Simulation summary

r²SCAN, at 300 K with vibrations run on MgNaRbCl4 (No. 62) finished: equilibrium volume at 300 K (r2SCAN + phonons) = 32.95 Å³/atom
r²SCAN, at 300 K with vibrations run on Ga2CuLi4 (No. 166) finished: equilibrium volume at 300 K (r2SCAN + phonons) = 14.60 Å³/atom
r²SCAN, at 300 K with vibrations run on LaNi12 (I4/mmm) finished: equilibrium volume at 300 K (r2SCAN + phonons) = 12.39 Å³/atom
r²SCAN, at 300 K with vibrations run on CuLaO2 (No. 194) finished: equilibrium volume at 300 K (r2SCAN + phonons) = 18.19 Å³/atom; vs observed: CuLaO2 (R-3m): volume = 18.10 Å³/atom (diffraction)
r²SCAN, at 300 K with vibrations run on elpasolite-type K2LiFeF6 (Fm-3m) finished: equilibrium volume at 300 K (r2SCAN + phonons) = 13.15 Å³/atom
r²SCAN, at 300 K with vibrations run on MgSc2O4 (Fd-3m) finished: equilibrium volume at 300 K (r2SCAN + phonons) = 12.08 Å³/atom
r²SCAN, at 300 K with vibrations run on α-Y2Si2O7 (No. 2) finished: equilibrium volume at 300 K (r2SCAN + phonons) = 12.06 Å³/atom; vs observed: volume = 11.89 Å³/atom (diffraction)
r²SCAN, at 300 K with vibrations run on LuCuO2 (R-3m) finished: equilibrium volume at 300 K (r2SCAN + phonons) = 14.54 Å³/atom
r²SCAN, at 300 K with vibrations run on Pt6Si5 (No. 11) finished: equilibrium volume at 300 K (r2SCAN + phonons) = 15.44 Å³/atom
r²SCAN+rVV10, at 300 K with vibrations run on ZnLi4P2 (No. 160) finished: equilibrium volume at 300 K (r2SCAN + phonons) = 14.42 Å³/atom
r²SCAN+rVV10, at 300 K with vibrations run on RuFe3S8 (No. 10) finished: equilibrium volume at 300 K (r2SCAN + phonons) = 14.01 Å³/atom
r²SCAN, at 300 K with vibrations run on ordered Mg0.8Cd0.2S (No. 87) finished: equilibrium volume at 300 K (r2SCAN + phonons) = 18.53 Å³/atom
r²SCAN, at 300 K with vibrations run on KLiTlFeF6 (F-43m) finished: equilibrium volume at 300 K (r2SCAN + phonons) = 13.91 Å³/atom
r²SCAN, at 300 K with vibrations run on Ba4Mo6O19 (I23) finished: equilibrium volume at 300 K (r2SCAN + phonons) = 14.80 Å³/atom
r²SCAN, at 300 K with vibrations run on CoMn3TaSc (No. 198) finished: equilibrium volume at 300 K (r2SCAN + phonons) = 15.12 Å³/atom
r²SCAN, at 300 K with vibrations run on CoFe3Sc2 (No. 212) finished: equilibrium volume at 300 K (r2SCAN + phonons) = 14.61 Å³/atom
r²SCAN+rVV10, at 300 K with vibrations run on ordered Ge0.25Si0.75S2 (No. 81) finished: equilibrium volume at 300 K (r2SCAN + phonons) = 22.36 Å³/atom
r²SCAN, at 300 K with vibrations run on Mg2SiO4 (No. 164) finished: equilibrium volume at 300 K (r2SCAN + phonons) = 10.58 Å³/atom; vs observed: Mg2SiO4 (Pnma): volume = 10.37 Å³/atom (295 K, diffraction)
r²SCAN, at 300 K with vibrations run on SnCu6Sb (No. 187) finished: equilibrium volume at 300 K (r2SCAN + phonons) = 14.57 Å³/atom
r²SCAN, at 300 K with vibrations run on Ga2InScS6 (No. 144) finished: equilibrium volume at 300 K (r2SCAN + phonons) = 24.07 Å³/atom
r²SCAN, at 300 K with vibrations run on In2Th3Y (No. 42) finished: equilibrium volume at 300 K (r2SCAN + phonons) = 30.77 Å³/atom
r²SCAN, at 300 K with vibrations run on BeSrSi (No. 194) finished: equilibrium volume at 300 K (r2SCAN + phonons) = 21.93 Å³/atom
r²SCAN, at 300 K with vibrations run on SnRhLa (No. 189) finished: equilibrium volume at 300 K (r2SCAN + phonons) = 23.31 Å³/atom
r²SCAN+rVV10, at 300 K with vibrations run on ordered In0.2Al0.8N (No. 36) finished: equilibrium volume at 300 K (r2SCAN + phonons) = 11.32 Å³/atom